First-principles data

HSE06 predicts that Ba2Pt7O18 [P-1] has a maximum absolute local magnetic moment on O (atomic-sphere integration) of 0.54 Bohr magnetons and a maximum absolute local magnetic moment on Pt (atomic-sphere integration) of 0.30 Bohr magnetons.

HSE06 gives K2PdVS4 [Fddd] a maximum absolute local magnetic moment on Pd (atomic-sphere integration) of 0.39 Bohr magnetons.

HSE06 gives Sr2MnMoO6 [C2/c] a maximum absolute local magnetic moment on Mn (atomic-sphere integration) of 4.17 Bohr magnetons. When Sr2MnMoO6 (P21/c) is measured, the ordered moment is 4.17 μB (for Mn, 1.8 K, neutron powder diffraction).

HSE06 predicts that Cr2MoO8 [Cm] has a maximum absolute local magnetic moment on Cr (atomic-sphere integration) of 0.81 Bohr magnetons and a maximum absolute local magnetic moment on O (atomic-sphere integration) of 0.16 Bohr magnetons.

HSE06 predicts that Cu3Nb14S24 [P1] has a maximum absolute local magnetic moment on Nb (atomic-sphere integration) of 0.86 Bohr magnetons.

HSE06 predicts that Ra3MnSn2O9 [P-3m1] has a maximum absolute local magnetic moment on Mn (atomic-sphere integration) of 2.77 Bohr magnetons.

HSE06 gives MnPaNpO6 [C2/c] a maximum absolute local magnetic moment on Mn (atomic-sphere integration) of 4.26 Bohr magnetons and a maximum absolute local magnetic moment on Np (atomic-sphere integration) of 1.83 Bohr magnetons.

HSE06 gives C8H8CuN2O6 [P2_1/c] a maximum absolute local magnetic moment on Cu (atomic-sphere integration) of 0.78 Bohr magnetons.